- orthorhombic HfPtGe [Pnma], +1.5% (010) biaxial strain: r²SCAN lattice constant a 6.735 Å, lattice constant b 3.904 Å, length of lattice vector c 7.777 Å, volumetric mass density 14.49 g/cc, average nearest-neighbour interatomic distance 2.606 Å, minimum distance from Hf to its nearest neighbors 2.759 Å; vs lab value: HfPtGe (Pnma): a = 6.604, b = 3.952, c = 7.63 Å (X-ray diffraction, on the paper's own axes)
- rhombohedral Ti4WC4N [R-3m]: TM (remark: doubtful: it includes the strain energy of another functional's geometry) ΔH_f -0.98 eV/atom
- triclinic Zr6RuSe [P-1]: r²SCAN cell volume per atom 21.9 A^3/atom
- orthorhombic Y3NbO7 [Pnma]: HSE06 Debye temperature from elastic constants 539.5 K
- orthorhombic lithium oxide [Pnma], uniaxially strained by -0.75% along [001]: PET-MAD-S 1.6+D3(BJ) (machine-learned potential) cell volume per atom 7.2 A^3/atom; vs lab value: unstrained Li2O (Fm-3m): volume 8.19 Å³/atom (diffraction)
- orthorhombic CaAgSb [Pnma], +1% (001) biaxial strain: r²SCAN median of the optical transition energies 2.912 eV, elastic strain energy 1.235 meV atom⁻¹, average of the two in-plane principal stresses (tension taken as positive) 0.800 GPa
- trigonal TiSTe [P3m1], +2.4% (0001) biaxial strain: r2SCAN+D3(BJ) average DOS within approximately ±0.2 eV of the Fermi level 0.379 states/eV per atom, elastic strain energy 10.15 meV atom⁻¹, average of the two in-plane principal stresses (tension taken as positive) 2.952 GPa
- rhombohedral NbTiS2Se2 [R3m], at a pressure of 3 GPa: r2SCAN+rVV10 computed energy band gap 0.00 eV